At the r²SCAN level, PdAuCu<sub>3</sub> (C2/c, monoclinic) shows an average volume per atom of 13.5 Å3/atom.
According to EAM (force field), ZrPd2Al5 (I4/mmm) (remark: doubtful: it relaxed to a cell whose proportions differ from the given one's by over 8%) has an average volume per atom of 16.7 Å3/atom.
According to GGA-PBEsol, Y8C2SeS3 (C2/m) has an average volume per atom of 22.4 Å3/atom.
According to PET-OMat-S+D3(BJ) (machine-learned potential), tetragonal zircon bismuth orthovanadate (I4<sub>1</sub>/amd, tetragonal) has an average volume per atom of 14.6 Å3/atom. As measured, it has a volume of 14.63 Å³/atom (diffraction).
According to r²SCAN, Rb<sub>2</sub>KCu<sub>3</sub>P<sub>2</sub> (R-3m, rhombohedral) has an average volume per atom of 25.2 Å3/atom.
According to r²SCAN, CaLa<sub>2</sub>Pt<sub>2</sub> (P4/mbm, tetragonal) has an average volume per atom of 26.5 Å3/atom.
At the GGA-PBEsol level, CuCd2GaS4 (I-42m) shows an average volume per atom of 21.4 Å3/atom.
At the PET-OMat-S (machine-learned potential) level, cobalt mononitride (F-43m, cubic) shows an average volume per atom of 9.6 Å3/atom.
According to SevenNet-0 (machine-learned potential), BaSrAgCuO<sub>4</sub> (Pmmm, orthorhombic) has an average volume per atom of 15.6 Å3/atom.
At the PET-OMAD-S (machine-learned potential) level, Al2SiTe (I-42d) shows an average volume per atom of 26.1 Å3/atom.
According to r2SCAN+D3(BJ), Mg<sub>2</sub>Cd<sub>3</sub>S<sub>3</sub>Te<sub>2</sub> (R3m, rhombohedral) has an average volume per atom of 27.7 Å3/atom.
At the PET-OMat-S (machine-learned potential) level, Mg<sub>4</sub>Cu<sub>3</sub>Ge (C2/m, monoclinic) shows an average volume per atom of 16.4 Å3/atom.
At the r²SCAN level, InGaS2 (I4/mcm) shows an average volume per atom of 23.5 Å3/atom.
According to r²SCAN, Sr3Au2Sn2 (C2/m) has an average volume per atom of 30.9 Å3/atom.
At the MACE-MPA-0 (machine-learned potential) level, Sc2TaNbO8 (P2) shows an average volume per atom of 12.0 Å3/atom.
According to HSEsol, lanthanum polonide (Fm-3m, cubic) has an average volume per atom of 35.0 Å3/atom.
According to HSE, BaZrNb<sub>2</sub>O<sub>8</sub> (P-3m1, trigonal) has an average volume per atom of 18.2 Å3/atom.
According to r²SCAN, SrPd2Ga (Pmmn) has an average volume per atom of 21.9 Å3/atom.
According to GGA-PBEsol, Cs2NaLaBr5Cl (I4mm) has an average volume per atom of 36.9 Å3/atom.
At the MACE-MPA-0 (machine-learned potential) level, Ta<sub>3</sub>Nb<sub>2</sub>Te<sub>4</sub> (Cm, monoclinic) shows an average volume per atom of 21.6 Å3/atom.
At the PET-OMat-S (machine-learned potential) level, AgHgSI (P2<sub>1</sub>2<sub>1</sub>2<sub>1</sub>, orthorhombic) shows an average volume per atom of 31.6 Å3/atom. Experimentally, AgHgSI (Pmma) has a volume of 29.06 Å³/atom (diffraction).
According to LDA, Ga<sub>4</sub>Te<sub>2</sub>SeS (Pm, monoclinic) has an average volume per atom of 25.6 Å3/atom.
According to GGA-PBEsol, ordered TiIn<sub>0.5</sub>Al<sub>0.5</sub> (P4/mmm, tetragonal) has an average volume per atom of 17.1 Å3/atom.
According to GGA-PBEsol, lithium hexafluoroplumbate(IV) (P-31m, trigonal) has an average volume per atom of 11.4 Å3/atom.
According to GGA-PBEsol, Hf5TiSi4 (P4/m) has an average volume per atom of 17.2 Å3/atom.
According to r2SCAN+rVV10, dilead trioxide (Pnma, orthorhombic) has an average volume per atom of 14.8 Å3/atom. Measurements on Pb2O3 (P21/c) find a volume of 15.28 Å³/atom (diffraction).
At the PET-OMAD-S (machine-learned potential) level, Cd<sub>2</sub>HgTe<sub>3</sub> (Cmc2<sub>1</sub>, orthorhombic) shows an average volume per atom of 34.4 Å3/atom.
According to GGA-PBEsol, BiInO3 (Pnma) has an average volume per atom of 13.7 Å3/atom. Experiment gives it a volume of 13.99 Å³/atom (diffraction).
At the AM05 level, Sc<sub>3</sub>Te (Cmcm, orthorhombic) shows an average volume per atom of 23.0 Å3/atom.
At the PET-OMat-S (machine-learned potential) level, NiPd<sub>3</sub>Pt<sub>4</sub>Bi<sub>8</sub> (P-3m1, trigonal) shows an average volume per atom of 23.0 Å3/atom.
According to GGA-PBEsol, ScPd4ZnInGa (Immm) has an average volume per atom of 15.5 Å3/atom.
At the r²SCAN level, CaMgLa<sub>4</sub>Zn<sub>6</sub> (I4/mmm, tetragonal) shows an average volume per atom of 24.7 Å3/atom.